Sb2RuFeO6 in Cm, -1.5% uniaxial strain along [100] by DFT-r2SCAN => atomic volume 13.3 A^3/atom
Ag3Sn in P63/mmc by revTPSS => atomic volume 18.1 A^3/atom; vs observed: Ag3Sn (Pmmn): volume = 18.49 Å³/atom (diffraction)
Co2Ta2Hf3 in C2/m, #12, P = 4 GPa by MACE-MPA-0 (machine-learned potential) => atomic volume 16.9 A^3/atom
SrCa5Ir2O12 in P1 by SevenNet-l3i5 (machine-learned potential) => atomic volume 14.6 A^3/atom
AlZnCo2Ru2Ti2 in P-4m2, #115 by r2SCAN+rVV10 => atomic volume 12.9 A^3/atom
SrHfO3 in Cmcm, +1% uniaxial strain along [100] by DFT-HSE06 => atomic volume 21.0 A^3/atom
KNCO in R3m, #160 by PET-OMat-S (machine-learned potential) => atomic volume 21.0 A^3/atom
Al4Cu2MoNb in C2, #5 by DFT-PBEsol => atomic volume 14.4 A^3/atom
Bi2Sc2Rb2S in I4/mmm, #139 by DFT-r2SCAN => atomic volume 33.4 A^3/atom
Pt2PN3 in P21 by DFT-PBEsol => atomic volume 10.8 A^3/atom
ZrNb2SeTe5 in P3m1, #156, biaxially strained by -1.2% in the (0001) plane by r2SCAN+D3(BJ) => atomic volume 26.5 A^3/atom
SnMgH6 in R-3, #148 by DFT-HSE06 => atomic volume 10.9 A^3/atom
AlIn5N3As3 in P3m1, #156 by DFT-r2SCAN => atomic volume 20.5 A^3/atom
CoAsS (cobalt arsenide sulfide) in P2_1/c, #14 by DFT-PBEsol => atomic volume 14.3 A^3/atom; vs observed: CoAsS (Pca21): volume = 14.49 Å³/atom (diffraction)
CuNi4La2Si3 in P-4m2, #115, biaxially strained by -0.5% in the (110) plane by DFT-PBEsol => atomic volume 15.7 A^3/atom
tetragonal CsAuBr3 perovskite in I4/mmm, -0.8% biaxial strain in the (001) plane by DFT-PBEsol => atomic volume 32.4 A^3/atom
Sn6S2PoTe3 in C2/m, #12 by PET-MAD-S 1.6 (machine-learned potential) => atomic volume 30.7 A^3/atom
TaBiSr2O6 in Fm-3m, #225 by SevenNet-l3i5 (machine-learned potential) => atomic volume 15.8 A^3/atom
antifluorite dimagnesium germanide in Fm-3m, #225 by DFT-PBEsol => atomic volume 21.4 A^3/atom
C6H12N3OP in R3m, #160, P = 8 GPa by r2SCAN+D3(BJ) => atomic volume 6.2 A^3/atom; vs observed: C6H12N3OP (R3m) at ambient pressure: volume = 7.89 Å³/atom (diffraction)
ordered Ga0.25In0.25Al0.5N in C2/m, #12 by DFT-HSE06 => atomic volume 9.6 A^3/atom
F in R-3m, at 8 GPa by DFT (LDA) => atomic volume 9.3 A^3/atom
RuO4 (ruthenium tetraoxide) in C2/c, #15 by r2SCAN+D3(BJ) => atomic volume 14.6 A^3/atom
Nb3V3Fe2 in C2/m by DFT-r2SCAN => atomic volume 14.2 A^3/atom
AgAlS2 in Pna21, +3% uniaxial strain along [001] by r2SCAN+SOC => atomic volume 21.5 A^3/atom; vs observed: unstrained AgAlS2 (P3m1): volume = 18.14 Å³/atom (diffraction)
Sr3As2 (tristrontium diarsenide) in Immm, #71 by DFT-PBEsol => atomic volume 39.0 A^3/atom
Y2Mo2O7 in Fd-3m by DFT-PBEsol => atomic volume 12.1 A^3/atom; vs observed: volume = 12.17 Å³/atom (diffraction)
Sn6NO in R-3, #148 by DFT-HSE06 => atomic volume 21.5 A^3/atom
Cd6Rh2Pt in P-3m1 by SevenNet-0 (machine-learned potential) => atomic volume 18.6 A^3/atom
NbCrCN in P4/mmm, #123, biaxially strained by +2.4% in the (001) plane by SevenNet-l3i5 (machine-learned potential) => atomic volume 10.6 A^3/atom
Bi4Cu2Ba in Cmmm, #65, biaxially strained by -0.8% in the (010) plane by r2SCAN+D3(BJ) => atomic volume 27.7 A^3/atom
CdAl2O4 in P21/m, -1% biaxial strain in the (001) plane by PET-MAD-S 1.6 (machine-learned potential) => atomic volume 10.1 A^3/atom